Ga2AlInO6 (R3)
functional: DFT (PBEsol)
unit cell dimension a: 5.069 Å
lattice constant c: 13.59 Å
ρ: 6.215 g/cc
average nearest-neighbor distance: 1.932 Å

NiPd (No. 166)
functional: DFT (PBEsol)
remark: doubtful
spin polarization near E_F: -76.24 %

zirconium orthosilicate (No. 216)
functional: SCAN
cell volume per atom: 23.2 A^3/atom
lab value: ZrSiO4 (I41/amd): volume = 10.93 Å³/atom (diffraction)

NbMoS3Se, 2D form
functional: AM05
DOS within ~0.2 eV of E_F: 0.570 states/eV per atom

scandium niobate (No. 115)
functional: DFT (PBEsol)
directionally averaged hole effective mass (harmonic mean): 1.404 m_0

LiBiTi2O6 (No. 146), -1% biaxial strain in the (0001) plane
functional: DFT (PBE)
electron effective mass: 1.60 m_0

hafnium germanate (No. 119)
functional: DFT (PBEsol)
bulk modulus K: 188 GPa
lab value: HfGeO4 (I41/a): bulk modulus = 242 GPa (high-pressure angle-dispersive powder X-ray diffraction)

MnPtGeSi (No. 4)
functional: PET-OMat-S (machine-learned potential)
remark: without LO-TO splitting
top zone-centre optical mode: 395 cm^-1

CsRbHfF6 (No. 156), +3% uniaxial strain along [11-20]
functional: MACE-MPA-0 (machine-learned potential)
E_strain: 1.175 meV/atom
uniaxial stress σ (positive in tension): 0.602 GPa

ZrTiGe2Si2 (C2)
functional: DFT (PBEsol)
cell volume per atom: 15.9 A^3/atom

β-silicon nitride, at 9 GPa
functional: DFT (PBEsol)
remark: without LO-TO splitting
top zone-centre optical mode: 1082 cm^-1
lab value: Si3N4 (P63/m) at ambient pressure: highest zone-centre phonon = 1047 cm⁻¹ (Raman)

Sr2H2ClBr (No. 99)
functional: DFT-LDA
theoretical minimum direct band gap: 3.681 eV

VCo4Ni3Al18 (No. 8)
functional: DFT (PBE)
E_f: -0.41 eV per atom

NaNdZr2O6 (No. 225)
functional: MACE-MPA-0 (machine-learned potential)
longitudinal wave velocity of the polycrystalline aggregate: 7.272 km s⁻¹
transverse sound velocity v_t of the polycrystalline aggregate: 3.921 km s⁻¹
elastic Debye temperature θ_D: 536.8 K

HfZr2WF12 (No. 166)
functional: DFT (PBEsol)
remark: doubtful: it relaxed to a cell whose proportions differ from the given one's by over 8%
DOS within ~0.4 eV of E_F: 0.570 states/eV per atom

W10GeSi5 (No. 42)
functional: DFT (PBEsol)
cell volume per atom: 14.3 A^3/atom

BiAlPAs (No. 156)
functional: DFT (PBE)
cell volume per atom: 28.4 A^3/atom

Mo3ReS8 (No. 25)
functional: PBE+D3(BJ)
unit cell dimension a: 3.133 Å
cell length b: 12.04 Å
lattice constant c: 5.449 Å
ρ: 5.904 g/cc
average nearest-neighbor distance: 2.392 Å
shortest Mo–neighbor distance in the first coordination shell: 2.398 Å

Ba4PdO6 (No. 167)
functional: MACE-MPA-0 (machine-learned potential)
cell volume per atom: 18.1 A^3/atom

Tl2LaLuS4 (No. 12)
functional: DFT (PBE)
mean Tl-site bond distance (CN = 6): 3.296 Å

CuZrMoO6 (No. 102)
functional: SevenNet-0+D3(BJ) (machine-learned potential)
remark: without LO-TO splitting
top zone-centre optical mode: 762 cm^-1

Na5AuO2S (No. 123), -2.4% biaxial strain in the (001) plane
functional: DFT (PBE)
ε_⊥ (normal to the (001) plane): 1.202 %

TaW2Mo2C5 (No. 187), P-6m2 order with 13% unlike pairs
functional: PET-MAD-S 1.6 (machine-learned potential)
E_f: -0.25 eV per atom

TiSiC2 (P63mc)
functional: DFT-LDA
remark: doubtful: it includes the strain energy of another functional's geometry
E_f: -0.10 eV per atom